Formula	Space group	System	Method	Remark	Result	measured
willemite-II Si3N4	I-43d	C substituting for N, 6.25% C	DFT-PBE	doubtful	calculated width of the largest electronic gap close to EF 2.333 eV; calculated HOMO-LUMO energy gap ΔEHL 1.004 eV	undoped Si3N4 (amorphous): band gap 5.0 eV (approximate value)
ThTiB₄ (thorium titanium boride)	Cmmm	Hf_Th, 1 out of 4	DFT-r2SCAN	-	energy of substitution 0.3 eV	-
rock-salt zirconium(III) nitride	Fm3̄m	neutral V_Zr, 32-atom supercell	DFT-PBE	-	average displacement of first-nearest-neighbor atoms away from the defect site 0.066 angstrom; maximum change in position of a host atom 0.066 angstrom	-
TaW₃Si₈ (tantalum tungsten silicide)	Fmmm	-	DFT-r2SCAN	-	DOS within ~0.4 eV of EF 0.215 states/eV per atom	-
Li-Zn compound LiZn	-	(111) film, approx. thickness 14 Å, Pd instead of the outermost Li	DFT-PBE	-	average nearest-neighbour interatomic distance 2.531 angstrom; height difference Δz between the highest and lowest atoms 12.43 angstrom; distance from a substituent to the closest unsubstituted atom of the slab 2.362 angstrom	-
NbReSi₄ (niobium rhenium silicide)	C2/m	(100) slab, film thickness 15.9 Å	DFT-PBEsol	-	DOS within ~0.2 eV of EF 0.390 states/eV per atom	-
ZnO	P42/mnm	-	DFT-PBEsol	-	V/N 12 Å³ per atom	ZnO (P63mc): volume 11.90 Å³/atom (293 K, diffraction)
NiPtSi	P-62m	-	DFT (LDA)	-	DOS within ~0.4 eV of EF 0.266 states/eV per atom	-
Mo-Co compound MoCo	P4/mmm	(101) slab, film thickness 4.3 Å	DFT-PBEsol	-	DOS within ~0.2 eV of EF 1.339 states/eV per atom	-
Sm-Sc-Co compound SmScCo₄	F4̄3m	-	DFT-PBEsol	doubtful	net spin moment 0.3 Bohr magnetons per atom	-
CuIn₂Al₃O₈ (copper indium aluminum oxide)	P1	Sn_In (site 2 of 2), 1 out of 4	DFT-PBE	-	energy of substitution 1.1 eV	-
Pd6TeSe5	R32	-	DFT-PBE	-	DOS within ~0.4 eV of EF 0.543 states/eV per atom	-
In3SbBi2	P3m1	neutral Bi vacancy (site 1 of 2), 24-atom cell	DFT-PBEsol	-	average displacement of first-nearest-neighbor atoms away from the defect site -0.421 angstrom; maximum change in position of a host atom 0.679 angstrom	-
Ru-Ga compound Ru₃Ga	P6₃/mmc	(0001) slab, film thickness 4.3 Å	DFT-PBEsol	-	average nearest-neighbour interatomic distance 2.562 angstrom; slab thickness between the outermost nuclei 2.441 angstrom; minimum atomic pair distance r_min 2.515 angstrom	-
CuAgO	Cmme	-	DFT (LDA)	doubtful: it relaxed to a cell whose proportions differ from the given one's by over 8%	E_form -0.3 eV atom⁻¹	-
TiVS₄ (titanium vanadium sulfide)	P3̄m1	neutral v_Ti, 24-atom supercell at -2.4% (0001) epitaxial strain	DFT (LDA)	-	DOS within ~0.4 eV of EF 0.626 states/eV per atom	-
HfO2	P42/nmc	(100) surface, 5.4 Å film	HSE06@PBE	-	valence band maximum below the vacuum level 6.0 eV	-
Fe-Pt-Ni compound Fe₂PtNi₉	P3̄m1	(0001) slab, film thickness 6.2 Å	DFT-PBE	doubtful	spin polarization around the Fermi energy -66.60 %	-
Al₄SSe₃	P3m1	-	PBE+D3(BJ)	-	lattice parameter a 3.687 angstrom; unit cell dimension c 16.18 angstrom	-
In₃GaAl₂P₆ (indium gallium aluminum phosphide)	P1	-	DFT-PBE	-	average distance d_avg from In to the 4 nearest atoms 2.563 angstrom	-
LaTaO4	C2/c	neutral Li interstitial, 24-atom cell, from the pure elements	SevenNet-l3i5 (machine-learned potential)	-	formation energy 0.8 eV	-
MoNiSi	F-43m	(110) surface, 3.9 Å film	DFT-PBEsol	-	surface energy 2.0 J/m^2	-
orthorhombic GeS	Pnma	-	DFT-PBE	-	calculated band gap 1.1 eV	band gap 1.65 eV (orthorhombic, direct)
(112̄0) AsGaIn₃N₃ surface	P3m1	film thickness 7.1 Å	DFT-HSE06	-	calculated lowest direct band-gap energy E_dir 0.474 eV	-
(0001) alpha-quartz silicon(IV) oxide surface	P3₂21	film thickness 12.7 Å	DFT (LDA)	-	valence band maximum below the vacuum level 8.6 eV	SiO2 (amorphous): ionisation energy 9.4 eV
Cs4HfZrI8Br4	C2/m	-	DFT-PBE	doubtful: it includes the strain energy of another functional's geometry	enthalpy of mixing ΔH_mix from the R3̄m end members Cs₄HfZrI₁₂ and Cs₄HfZrBr₁₂ 5.437 meV/atom	-
ZrTiS₄ (zirconium titanium sulfide)	P3̄m1	neutral Zr_Ti, 24-atom supercell	DFT (LDA)	-	calculated width of the largest electronic gap close to EF 0.212 eV; calculated HOMO-LUMO energy gap ΔEHL 0.212 eV	-
CdZnS₂ (cadmium zinc sulfide)	P3m1	(112̄0) slab, film thickness 7.9 Å	PBEsol+D3(BJ)	-	valence band maximum below the vacuum level 6.3 eV	-
(110) mercury(II) telluride surface	F4̄3m	film thickness 9.2 Å	DFT-PBE	doubtful: it includes the strain energy of another functional's geometry	surface energy 0.1 J/m^2	-
(112̄0) BrCrLiP surface	P3m1	film thickness 7.0 Å	HSEsol	-	calculated band gap 0.9 eV	-
AlAs₄B₃	P4̄3m	-	PET-OMat-S (machine-learned potential)	-	bulk elastic modulus 104 GPa	-
chalcopyrite silver thioaluminate	-	-	DFT (LDA)	-	E_form -0.9 eV atom⁻¹	-